First-principles data

AgMg3RhY3Zn (P-6)
functional: MN12-SX
calculated band gap: 0.00 eV

MgPbSe4Zn2 (I-42m), constrained to the MgCdZn2Se4 lattice
functional: M05-2X
calculated band gap: 3.65 eV

CaCoNiPb2 (P42/mmc)
functional: HSE12
calculated band gap: 0.00 eV

ordered Ga0.2Al0.8P0.8As0.2 (R3m), constrained to the GaAl4P4Sb lattice
functional: HSE06
calculated band gap: 2.20 eV

C8H6Te2 (P21/c), at a pressure of 2 GPa
functional: PBE0-1/3
calculated band gap: 3.52 eV

MgZn2O3 (P-3m1), +1.6% biaxial strain in the (0001) plane, other dimensions held
functional: r2SCAN
calculated band gap: 2.08 eV
experiment: MgZn2O3 (alloy, P63mc): band gap 3.99 eV (film, optical transmission)

TaS2 (Fmm2), started as Fmm2
functional: HSE06+D3(BJ)
calculated band gap: 0.00 eV

Co2NiO3 (P-3m1)
functional: PBEsol+SOC
remark: not the ground state
calculated band gap: 0.00 eV